{"compound": "cubic spinel AgIn₅S₈", "space_group": "F4̄3m, cubic", "method": "HSE06", "theoretical least direct gap [eV]": 1.06, "theoretical band gap with spin-orbit coupling [eV]": 0.99, "expt.": "AgIn5S8 (alloy, Fd-3m): band gap 1.79 eV (300 K, optical absorption edge)"}
{"compound": "defect chalcopyrite zinc gallium telluride", "method": "HSE06", "theoretical least direct gap [eV]": 1.93, "density [g/cm³]": 5.48, "energy above competing phases [meV/atom]": -16, "expt.": "band gap 1.35 eV (defect chalcopyrite, 298 K, structure assignment uncertain), density 5.67 g/cm³ (defect chalcopyrite, structure type marked uncertain)"}
{"compound": "24R-silicon carbide", "method": "HSE06", "theoretical least direct gap [eV]": 3.81, "density [g/cm³]": 3.24, "energy above competing phases [meV/atom]": -276, "expt.": "SiC (cubic, F-43m): smallest direct gap 6.0 eV (300 K); SiC (phase not stated): density 3211 kg/m³, or 3.211 g/cm³"}
{"compound": "Ruddlesden-Popper K₃Zn₂F₇", "method": "HSE06", "theoretical least direct gap [eV]": 8.09}
{"compound": "orthorhombic MgAlCrS₄", "space_group": "Imma, orthorhombic", "method": "HSE06", "theoretical least direct gap [eV]": 3.03}
{"compound": "rhombohedral Ba₄PdO₆", "space_group": "R3̄c, rhombohedral", "method": "HSE06", "theoretical least direct gap [eV]": 2.90}
{"compound": "SrGa2Te2Se2", "space_group": "Fddd", "method": "HSE06", "theoretical least direct gap [eV]": 2.04, "theoretical band gap with spin-orbit coupling [eV]": 1.89, "density [g/cm³]": 5.00, "energy above competing phases [meV/atom]": 15}
{"compound": "tetragonal FeMoO₄Cl", "space_group": "P4/nmm, tetragonal", "method": "r2SCAN+U+rVV10", "theoretical least direct gap [eV]": 2.53}
{"compound": "rhombohedral CdAl₄As₃PSe", "space_group": "R3m, rhombohedral", "method": "HSE06", "theoretical least direct gap [eV]": 2.43}
{"compound": "trigonal Ca₂MgO₃", "space_group": "P3̄m1, trigonal", "method": "PBE0", "theoretical least direct gap [eV]": 6.73, "density [g/cm³]": 3.45, "energy above competing phases [meV/atom]": 82}
{"compound": "orthorhombic CuHgInTe₃", "space_group": "C222₁, orthorhombic", "method": "HSE06", "theoretical least direct gap [eV]": 0.64, "theoretical band gap with spin-orbit coupling [eV]": 0.38}
{"compound": "orthorhombic ZnBeGe₂N₄", "space_group": "Pmn2₁, orthorhombic", "method": "HSE06", "theoretical least direct gap [eV]": 3.85, "density [g/cm³]": 5.63, "energy above competing phases [meV/atom]": 23}
{"compound": "C6O2N4F6", "space_group": "P21/c", "method": "HSE06", "theoretical least direct gap [eV]": 5.53}
{"compound": "monoclinic HgGa₄As₄S", "space_group": "Cm, monoclinic", "method": "HSE06", "theoretical least direct gap [eV]": 1.19, "theoretical band gap with spin-orbit coupling [eV]": 1.11}
{"compound": "GeAs4Te7", "space_group": "P-3m1", "method": "HSE06", "theoretical least direct gap [eV]": 0.64, "theoretical band gap with spin-orbit coupling [eV]": 0.31}
{"compound": "Bi2Ge2S5", "space_group": "P-3m1", "method": "HSE06", "theoretical least direct gap [eV]": 1.03}